Calculated properties

1T-hafnium diselenide (P3̄m1), +1.5% biaxial strain in the (0001) plane / PBE+D3(BJ) / strain normal to the (0001) plane: -0.606 %
trigonal TiZr₂N₃ (P3̄m1), -1% biaxial strain in the (0001) plane / PBEsol / strain normal to the (0001) plane: 0.874 %
monoclinic NiCo₂FeB₂ (Cm), -2% biaxial strain in the (010) plane / PBEsol / volume: 8.3 Å³/atom
trigonal In₆N₅P (P3m1) / GFN1-xTB (tight binding) / elastic constant C44: 18.44 GPa
orthorhombic V₂HfSi₆ (C222) / PET-OMAD-S (machine-learned potential) / bulk modulus: 160 GPa
cubic Ti₄FeMnO₈ (F4̄3m) / PBEsol / density of states within about 0.4 eV of the Fermi level: 0.631 states/eV per atom / spin polarisation near the Fermi level: -39.12 % / largest spin moment on one atom: 4.165 μB
rhombohedral Al₂AgNi (R3m), +3% biaxial strain in the (0001) plane, other dimensions held / PBEsol (remark: doubtful) / energy relative to the unstrained cell: 19.17 meV/atom
trigonal NbSeS (P3̄m1) / r2SCAN+D3(BJ) / density of states within about 0.4 eV of the Fermi level: 0.692 states/eV per atom
monoclinic SnPI (Cm), +3.38% shear strain between [010] and [001] / PBEsol (remark: doubtful: the k-points may have missed a band edge, or a crossing of bands) / electron effective mass: 0.23 m_e
orthorhombic ordered PbS₀.₂Se₀.₈ (Immm) / r²SCAN (remark: doubtful) / hole mass (harmonic mean over directions): 0.139 m_e
SnSc2Se2Te2, sheet / r²SCAN (remark: doubtful: the gap is so narrow that the bands may be crossed or inverted) / calculated band gap: 0.10 eV
monoclinic ordered Ge₀.₅Si₂.₅N₄ (Pm), -3% biaxial strain in the (001) plane, other dimensions held / PBEsol / mean distance to the nearest neighbour: 1.711 Å / shortest distance from Si to its first shell of neighbours: 1.697 Å / longest distance from Si to its first shell of neighbours: 1.734 Å
CsRbO (F-43m), -1.5% biaxial strain in the (001) plane, other dimensions held / SevenNet-l3i5 (machine-learned potential) / energy relative to the unstrained cell: 2.693 meV/atom / mean in-plane stress, positive in tension: -1.029 GPa
monoclinic molybdenum diphosphide (MoP₂) (C2/m), +1.5% biaxial strain in the (001) plane / PBE / longest distance from P to its first shell of neighbours: 2.778 Å / strain normal to the (001) plane: -0.936 %
epsilon-FeSi-type nickel monosilicide / PBEsol (remark: without LO-TO splitting) / highest zone-center phonon: 385 cm-1 [observed: NiSi (Pnma): highest zone-centre phonon 398 cm⁻¹ (film, Raman scattering at room temperature)]
orthorhombic AuLa (Cmcm), at 2 GPa / SevenNet-l3i5 (machine-learned potential) / lowest optical phonon at the zone centre (negative if imaginary): 45.43 cm⁻¹